## tetragonal Ni5Cu (P4/mmm)
DFT-PBEsol results
a-axis length: 2.459 Å
unit cell dimension c: 10.44 Å
ρ_calc: 9.391 g/cm³
mean nearest-neighbor separation: 2.441 Å
min. internuclear distance: 2.435 Å

## orthorhombic KLi2As (Pmmn)
DFT-HSE06 results
a-axis length: 4.436 Å
b-axis lattice constant: 6.682 Å
unit cell dimension c: 6.284 Å
ρ_calc: 2.281 g/cm³
mean nearest-neighbor separation: 2.791 Å
min. internuclear distance: 2.595 Å
experiment: a = 4.458, b = 6.715, c = 6.27 Å (on the paper's own axes)

## tetragonal MgZr4Rh5 (P4/mmm)
DFT-r2SCAN results
a-axis length: 3.259 Å
unit cell dimension c: 16.18 Å
ρ_calc: 8.730 g/cm³
mean nearest-neighbor separation: 2.798 Å
min. internuclear distance: 2.752 Å

## tetragonal UPS (P4/nmm)
DFT-PBEsol results
a-axis length: 3.713 Å
unit cell dimension c: 7.756 Å
experiment: a = 3.813, c = 7.981 Å (ZrSiS type)

## orthorhombic Cu2CdSiSe4 (Pmn2_1), point defect As_Si, 1-in-4 replacement
DFT-r2SCAN results
a-axis length: 8.045 Å
b-axis lattice constant: 6.863 Å
unit cell dimension c: 6.604 Å
mean dopant-site bond length (CN = 4): 2.512 Å
relative change in mean atomic volume: 1.694 %

## tetragonal YTi2Co2 (I4/mmm)
DFT-r2SCAN results
a-axis length: 4.135 Å
unit cell dimension c: 9.787 Å
ρ_calc: 6.004 g/cm³
mean nearest-neighbor separation: 2.503 Å
min. internuclear distance: 2.235 Å

## orthorhombic BaCaZnS3 (Cmcm)
DFT-r2SCAN results
a-axis length: 4.079 Å
b-axis lattice constant: 13.66 Å
unit cell dimension c: 10.60 Å

## monoclinic Ag2CdSiSSe3 (Cm), point defect Sb_Cd, 1-in-4 replacement
DFT-r2SCAN results
a-axis length: 8.376 Å
b-axis lattice constant: 8.250 Å
unit cell dimension c: 7.105 Å
mean dopant-site bond length (CN = 4): 2.787 Å
relative change in mean atomic volume: 1.161 %

## trigonal Sr3Mn2FeO9 (P3m1), point defect Sc_Sr (site 2 of 3), 1-in-9 replacement
DFT-r2SCAN results
a-axis length: 5.378 Å
unit cell dimension c: 6.623 Å
mean dopant-site bond length (CN = 12): 2.610 Å
relative change in mean atomic volume: 0.132 %

## monoclinic Ca2LaRuO6 (Pc), point defect Cl_O (site 4 of 6), 1-in-24 replacement
DFT-r2SCAN results
remark: not the ground state
a-axis length: 5.621 Å
b-axis lattice constant: 5.937 Å
unit cell dimension c: 9.907 Å
mean dopant–nearest-neighbour distance: 2.345 Å
relative change in mean atomic volume: 2.614 %

## 1T-palladium ditelluride, point defect Se_Te, 1-in-36 replacement
DFT-r2SCAN results
remark: doubtful: the k-mesh, or the interpolation on it, may be too coarse
a-axis length: 4.069 Å
unit cell dimension c: 5.201 Å

## hexagonal WAl5 (P6_322), point defect Sb_Al (site 1 of 3), 1-in-30 replacement
DFT-r2SCAN results
a-axis length: 4.907 Å
unit cell dimension c: 8.845 Å
mean dopant-site bond length (CN = 12): 2.859 Å
relative change in mean atomic volume: 1.727 %

## ordered inverse spinel dizinc titanate, point defect P_Zn (4-fold site), 1-in-8 replacement
DFT-HSE06 results
a-axis length: 6.025 Å
unit cell dimension c: 8.595 Å
mean dopant-site bond length (CN = 4): 2.014 Å
relative change in mean atomic volume: 2.923 %

## orthorhombic SrCa2In2Ge (Cmcm)
DFT-r2SCAN results
a-axis length: 4.581 Å
b-axis lattice constant: 11.78 Å
unit cell dimension c: 13.54 Å

## Lu2Si2O7 (C2/m), Ir substituting for Lu, 1 in 6
DFT-HSE06 results
a-axis length: 6.705 Å
b-axis lattice constant: 8.749 Å
unit cell dimension c: 4.705 Å
mean dopant-site bond length (CN = 6): 2.084 Å
relative change in mean atomic volume: -2.653 %

## hexagonal Co3Si (P6_3/mmc), point defect Sn_Si, 1-in-6 replacement
DFT-r2SCAN results
a-axis length: 4.969 Å
unit cell dimension c: 4.117 Å
mean dopant-site bond length (CN = 12): 2.580 Å
relative change in mean atomic volume: 8.679 %

## CsF2 (I4/mmm)
DFT-r2SCAN results
a-axis length: 4.178 Å
unit cell dimension c: 7.270 Å
ρ_calc: 4.474 g/cm³
mean nearest-neighbor separation: 2.231 Å
mean nearest-neighbour (NN) distance of cesium for a coordination number of 2: 2.615 Å

## trigonal ordered In0.125Ga0.875Te0.125Se0.875 (P3m1), point defect Sb_Se (site 3 of 7), 1-in-21 replacement
r2SCAN+D3(BJ) results
a-axis length: 3.856 Å
unit cell dimension c: 32.20 Å
mean dopant-site bond length (CN = 3): 2.581 Å
relative change in mean atomic volume: 0.376 %

## tetragonal Sc2InS4 (I4_1/amd)
DFT-r2SCAN results
a-axis length: 7.640 Å
unit cell dimension c: 10.80 Å

## Zr2PdNi2, (100)-oriented film, ~10 Å thick, indexed on the ordered crystal's axes
DFT-PBEsol results
a-axis length: 3.269 Å
b-axis lattice constant: 6.895 Å
mean nearest-neighbor separation: 2.530 Å
vertical distance between the top and bottom atoms: 8.805 Å

## CoFe, (110)-oriented film, around 8 Å in thickness
DFT-PBEsol results
a-axis length: 2.797 Å
b-axis lattice constant: 3.956 Å
mean nearest-neighbor separation: 2.378 Å
vertical distance between the top and bottom atoms: 5.992 Å

## monoclinic Ag2VPO6 (C2/m)
DFT-PBEsol results
a-axis length: 12.57 Å
b-axis lattice constant: 6.242 Å
unit cell dimension c: 6.235 Å
experiment: a = 12.431, b = 6.298, c = 6.3 Å (single crystal, single-crystal X-ray diffraction, on the paper's own axes)

## trigonal HfZr2SnSe8 (P-3m1), vanadium substituting for Hf, 1-in-4 replacement
r2SCAN+D3(BJ) results
a-axis length: 3.775 Å
unit cell dimension c: 24.66 Å
mean dopant-site bond length (CN = 6): 2.592 Å
relative change in mean atomic volume: -1.208 %

## orthorhombic ordered W0.75Mo0.25N (Pmn2_1)
DFT-r2SCAN results
a-axis length: 5.749 Å
b-axis lattice constant: 5.718 Å
unit cell dimension c: 4.945 Å
ρ_calc: 14.37 g/cm³
mean nearest-neighbor separation: 2.168 Å
min. internuclear distance: 2.157 Å